crystal  symmetry  case  expt.  method  remark  result
TaIr3Al2  P4/mmm  at 5 GPa  -  r2SCAN  -  bulk modulus 291 GPa
α-O<sub>7</sub>Si<sub>2</sub>Y<sub>2</sub>  P-1  -0.5% uniaxial strain along [001]  -  r2SCAN  -  energy relative to the unstrained cell 0.155 meV/atom; uniaxial stress, positive in tension -0.835 GPa
C<sub>3</sub>GaTi<sub>4</sub>  P6<sub>3</sub>/mmc  +2% biaxial strain in the (0001) plane, other dimensions held  -  PBEsol  -  calculated band gap 0.00 eV
ScFe2Ga4  I4/mmm  -  -  r2SCAN  -  magnetic moment 0.65 μB/atom
Be<sub>2</sub>Mg<sub>3</sub>Se<sub>2</sub>Te<sub>3</sub>  Imm2  -  -  HSE06  -  calculated band gap 2.86 eV
CdN<sub>2</sub>Ti  P3m1  on the lattice of ZnTiN2  -  PBEsol  doubtful  electron effective mass 0.90 m_e
BMg<sub>2</sub>N<sub>3</sub>Zn  P6<sub>3</sub>/mmc  -1.5% biaxial strain in the (0001) plane  -  PBEsol  -  electron effective mass 0.22 m_e
NiGeO3  R-3  R-3 order with 62% unlike pairs  -  N12  not the ground state  largest spin moment on one atom 1.494 μB
Ca5Au4Tl  P4/mmm  -  -  r2SCAN  -  volume 24.6 Å³/atom
Al2FeCu2  I4/mmm  -  -  MACE-MPA-0 (machine-learned potential)  -  bulk modulus 153 GPa
SiV<sub>3</sub>  I-42m  -  SiV3 (Pm-3n): volume 13.24 Å³/atom (diffraction)  MACE-MPA-0 (machine-learned potential)  -  volume 13.2 Å³/atom
MgBePb2P4  I-4  -  -  GLLB-SC  -  hole mass (harmonic mean over directions) 0.186 m_e